Calculated properties

1. ordered Mg0.25Cd0.25Hg0.5Te (Pmm2), +1.5% axial strain along [001] at fixed cross-section: r²SCAN energy relative to the unstrained cell 1.117 meV/atom, uniaxial stress, positive in tension 0.733 GPa
2. ordered Sn0.2Si0.8 (R3m), (0001) in-plane biaxial strain of -0.75%: PBEsol volume 22.4 Å³/atom
3. CsLuTi2O6 (Amm2), at 3 GPa: r²SCAN longest distance from Cs to its first shell of neighbours 3.060 Å, change in volume -3.047 %
4. NbO6Pb2Ti (P4/mmm), -4.5% axial strain along [110] at fixed cross-section: PW91 (remark: doubtful) energy relative to the unstrained cell 24.92 meV/atom
5. titanium(IV) sulfide (P-3m1): PBE+D3(BJ) density of states within about 0.2 eV of the Fermi level 0.179 states/eV per atom, mean Fermi velocity 3.292 10⁵ m/s, shear modulus (Hill average) 35.58 GPa, Young's modulus (Hill average) 84.84 GPa, elastic constant C11 147.7 GPa, elastic constant C12 28.61 GPa
6. CrN (I4/mmm), -2.4% uniaxial strain along [110]: PBEsol magnetic moment 0.00 μB/atom
7. Th3Tl5 (Cmcm), (001) in-plane biaxial strain of +1%: MACE-MPA-0 (machine-learned potential) energy relative to the unstrained cell 1.721 meV/atom, mean in-plane stress, positive in tension 0.927 GPa
8. NbSi4Ti (P21/m), lattice parameters set to TiVSi4 values: r²SCAN density of states within about 0.4 eV of the Fermi level 0.351 states/eV per atom
9. ordered AlP0.25As0.75 (P-43m), under uniaxial strain of +2% in the [001] direction: GW (G0W0@PBE) theoretical band gap 1.81 eV
10. orthorhombic indium monosulfide, relaxed from the Pnnm structure: r²SCAN (remark: doubtful: it relaxed to a cell whose proportions differ from the given one's by over 8%) bulk modulus 27 GPa
11. N4Sn2Ti (I-42d): PET-MAD-S 1.6 (machine-learned potential) formation energy -0.38 eV/atom
12. bismuth disulfide (P-3m1): r²SCAN+D3(BJ) formation energy -0.14 eV/atom
13. Al5Cu (P-3m1): r²SCAN lowest optical phonon at the zone centre (negative if imaginary) 24.73 cm⁻¹
14. ordered TlCl0.5I0.5 (Amm2): r²SCAN+rVV10 theoretical smallest direct gap 2.170 eV
15. silver chromium disulfide (R3m), (0001) in-plane biaxial strain of -2%: PBEsol volume 17.0 Å³/atom [experimental value: unstrained AgCrS2 (R3m): volume = 17.93 Å³/atom (4 K, diffraction)]
16. ordered In0.8Ga0.2P0.4Sb0.6 (R3m), under uniaxial strain of +0.8% in the [0001] direction: PBE theoretical band gap 0.00 eV